At the MACE-MPA-0+D3(BJ) (machine-learned potential) level, cuprite cuprous oxide (uniaxially strained by +3% along [111], zero transverse strain) shows a lowest zone-centre optic mode frequency (negative when imaginary) of 54.74 cm-1. According to revPBE, cubic indium nitride has a computed energy gap of 0.00 eV. Experiment gives InN (F-43m) a band gap of 0.61 eV (zincblende, direct). At the r2SCAN+rVV10 level, Pb2Ge2Se3Te3 (Cm) (constrained to the Pb2Si2Se3Te3 lattice) shows a computed energy gap of 0.00 eV. At the rev-vdW-DF2 level, GeSn2C3 (P3m1) shows an E_form of 1.06 eV atom⁻¹. At the DFT-PBE level, Ta3Ru5B2 (P4/mbm) (uniaxial [110] strain of -2.4%) shows a lattice constant a of 9.372 Å. At the mBJ level, YInGa4Al2N8 (Cm) shows a computed minimum direct band gap of 2.900 eV. According to MEAM (force field), hcp titanium has a volume per atom of 17.6 Å^3/atom. In the lab, it shows a volume of 17.66 Å³/atom (diffraction). According to revPBE, Mn6SnGeC2 (P4/mmm) has a largest on-site spin moment of 2.063 Bohr magnetons. According to HSE06@PBE, BaCaSn2O6 (Imm2) has a computed minimum direct band gap of 3.311 eV. According to DFT-PBE, Si5C2Ge3 (I-4m2) (biaxial ε∥ = +2%, (001) plane) has a lattice strain perpendicular to the (001) planes of -1.410 %. According to DFT (LDA), In2AlPAs2 (I-4m2) has a bulk modulus B0 of 68 GPa. At the RPBE level, fluorite strontium chloride (constrained to the BaCl2 lattice) shows an electron effective mass m* of 0.39 mₑ. According to rev-vdW-DF2, Sr3P2As4Cl4 (P3m1) has a volume per atom of 25.4 Å^3/atom. At the DFT-PBEsol level, cubic RbGeBr3 (Pm-3m) shows a computed energy gap of 0.27 eV. As measured, RbGeBr3 (perovskite) has a band gap of 2.74 eV. At the PBE+rVV10L level, Ge2SbGaTe5 (P3m1) shows a computed energy gap of 0.00 eV. According to DFT-PBE, LaLuTa2S8 (Cm) (on the lattice of LaScTa2S8) (remark: doubtful) has an electron effective mass m* of 0.58 mₑ. At the PBE0@PBE level, BeZn2S2Se (P3m1) shows a computed minimum direct band gap of 3.615 eV. At the RPBE level, Ta3WC4 (C2/m) (C2/m chemical order, 46% hetero-pairs) (remark: doubtful: it includes the strain energy of another functional's geometry) shows an E_form of -0.43 eV atom⁻¹. At the revPBE level, GaInAl2N4 (P4/mmm) (at a pressure of 8 GPa) shows a computed energy gap of 1.49 eV. According to DFT-PBEsol, ReB2-type ruthenium diboride has an E_form of -0.31 eV atom⁻¹. At the DFT-PBEsol level, a two-dimensional (2D) nanosheet of platinum diselenide (+2.4% in-plane uniaxial strain perpendicular to the shortest lattice vector) shows a computed minimum direct band gap of 1.431 eV. At the SCAN level, Pd4GeSi (P-6m2) (at a pressure of 2.5 GPa) shows a N(E) within ~0.2 eV of EF of 0.423 states/eV per atom. According to DFT-PBE, ScGaO3 (Cm) (on the lattice of InGaO3) has an average nearest-neighbor distance of 1.976 Å and a Sc-site bond distance averaged over the first neighbor shell of 2.100 Å. At the PET-OMat-S (machine-learned potential) level, Ag3In (P-3m1) shows a volume per atom of 19.4 Å^3/atom. As measured, Ag3In (Pm-3m) has a volume of 17.79 Å³/atom (diffraction). According to DFT-PBE, α-lithium aluminate (uniaxial [0001] strain of -1%) has a strain averaged over the two transverse directions of 0.062 %. At the DFT-PBEsol level, BST50 (Fm-3m) shows a volume per atom of 12.2 Å^3/atom. At the DFT (r2SCAN) level, TiMoC (P31m) shows a N(E) within ~0.2 eV of EF of 0.541 states/eV per atom. At the GW (G0W0 from PBE) level, SiGe (P-3m1) (remark: doubtful: the step to a band edge, which was taken from another method's bands, may not hold here) shows a computed energy gap of 0.65 eV. When Si0.5Ge0.5 (alloy, amorphous) is measured, the optical gap is 1.45 eV (film, hydrogenated a-Si,Ge:H, about 50 at.% Ge, glow discharge, Tauc plot). According to DFT (LDA), AgScTe2 (P4/mmm) (at a pressure of 1 GPa) has a computed energy gap of 0.00 eV. At the DFT-PBEsol level, a sheet of WPt2Te6 shows an average nearest-neighbor distance of 2.699 Å, a vertical height h between the lowest and highest atoms of 3.278 Å, a lattice constant a of 6.513 Å and a mean distance between the tellurium site and the 3 closest atoms of 2.720 Å. At the DFT-PBEsol level, Ru2Co3Au3 (P4mm) (uniaxial [100] strain of -1%) shows a volume per atom of 13.8 Å^3/atom. At the PET-MAD-S 1.6 (machine-learned potential) level, Cr3Co3Ir2 (P-6m2) (-0.8% biaxial strain in the (0001) plane) shows a volume per atom of 11.5 Å^3/atom.